Calculated properties

BaCa$_2$Bi$_2$ (No. 164)
functional: DFT-PBEsol
remark: doubtful
static dielectric constant: 15.5

ordered Rb$_{0.5}$Na$_{0.5}$ScS$_2$ (No. 187)
functional: WC
V/N: 21.6 Å^3/atom

Cu (Fm-3m), +5.4% shear strain between [001] and [110]
functional: SCAN+rVV10
calculated electronic band gap: 0.00 eV
measured: unstrained Cu (Fm-3m): band gap 0 eV (a metal, no gap)

C40 vanadium disilicide (No. 180), +2.4% uniaxial strain along [11-20]
functional: DFT-r2SCAN
remark: without LO-TO splitting
highest optical phonon frequency at Γ: 429 cm^-1